Computed values

compound & space group & system & functional & remark & magnetization M [μ_B/atom] & lab value \\
\hline
tetragonal MoMn₂Pt & P4/mmm & - & DFT (PBEsol) & - & 0.5 & - \\
orthorhombic MnFeB₂ & Amm2 & ε_biax = +3% in the (001) plane & HSE06 hybrid DFT & - & 1.3 & unstrained MnFeB2 (alloy, Pnma): saturation moment per atom 0.6816 μB (magnetometry) \\
monoclinic Cd₂MnI₅Cl & Cm & under uniaxial strain of +3% in the [100] direction, other dimensions fixed & LDA+U & - & 0.6 & - \\
trigonal SrMoF₆ & P312 & - & PBEsol+U & - & 0.2 & - \\
YCo & Cmcm & on the lattice of YGe & r2SCAN meta-GGA & - & 0.4 & YCo (amorphous): saturation moment per atom 0.3 μB (film, 4.2 K) \\
NiCu2Pt & P4/mmm & on the lattice of NiCu2In & PBEsol+SOC & - & 0.0 & - \\
hexagonal MgCoMn₃O₈ & P6₃mc & - & PBEsol+SOC & not the ground state & 0.9 & - \\
cubic TaCo₂Al & Fm3̄m & -2.25% biaxial strain in (001), no Poisson relaxation & HSE06 hybrid DFT & - & 0.5 & unstrained TaCo2Al (Fm-3m): saturation moment per atom 0.375 μB \\
hexagonal WCo₅ & P6̄2m & - & PBEsol+SOC & - & 0.6 & - \\
tetragonal PtNi₄ & I4/m & - & r2SCAN+rVV10 & - & 0.7 & - \\
monoclinic Ti₂Fe₃S₄ & Cm & - & DFT (PBEsol) & - & 0.6 & - \\
orthorhombic RhNiAg₄ & Pmmm & cell parameters taken from RhPdAg₄ & BLYP & - & 0.1 & - \\
ZrNi2In & Fm-3m & on the lattice of TiNi2In & LAK & - & 0.1 & - \\
tetragonal BaMnGe & P4/nmm & ε_biax = -3% in the (100) plane & DFT-LDA & - & 1.0 & - \\
monoclinic FeTaSe₃ & P2₁/m & - & rev-vdW-DF2 & not the ground state & 0.5 & - \\
orthorhombic MgFeO₄ & Pnc2 & - & optB88-vdW+U & - & 0.3 & - \\
rhombohedral Mo₂TiTe₆ & R3̄ & cell parameters taken from Hf₂TiTe₆ & LDA+SOC & - & 0.0 & - \\
triclinic LaY₅Mo₂O₁₂ & P1 & - & HSE06 hybrid DFT & - & 0.3 & - \\
ScPdCoGa & F-43m & - & WC & not the ground state & 0.2 & - \\
Ta3Ti2CN4 & P-6m2 & on the lattice of Ta3V2CN4 & vdW-DF2 & - & 0.0 & - \\
tetragonal Rb₂CrF₅ & P4/mmm & ε_biax = +3% in the (001) plane & r2SCAN+rVV10 & - & 0.0 & - \\
tetragonal CoIr₃ & P4/mmm & - & PBEsol+SOC & - & 0.0 & - \\
tetragonal Hf₃Cu₂Zn & P4/mmm & - & r2SCAN meta-GGA & - & 0.3 & - \\
rhombohedral TiO₃ & R3̄c & cell parameters taken from IrO₃ & MS-PBEl & - & 0.5 & - \\
trigonal Sr₂LaFe₂RuO₉ & P3̄m1 & - & r2SCAN+SOC & - & 0.7 & - \\
tetragonal Ti₃Cu₄ & I4/mmm & uniaxial [001] strain of -0.5% & HISS & - & 0.1 & - \\
MoAu3 & Pmmn & - & r2SCAN-L & - & 0.3 & - \\
tetragonal YTiInAl & P4mm & cell parameters taken from YScInAl & DFT (PBEsol) & - & 0.2 & - \\
rhombohedral PdNiF₆ & R3̄ & - & DFT (PBEsol) & - & 0.2 & saturation moment per atom 0.177 μB (LiSbF6 type, 4.2 K, magnetization vs 1/H) \\
InFeF6 & P-1 & -0.5% uniaxial strain along [11-20] & HSE06 hybrid DFT & - & 0.0 & - \\
tetragonal KCoO₂ & P4/nmm & ε_biax = +2% in the (001) plane & HSE06 hybrid DFT & not the ground state & 1.0 & - \\
monoclinic CrGaV₂O₈ & C2/m & - & TPSS & - & 0.2 & - \\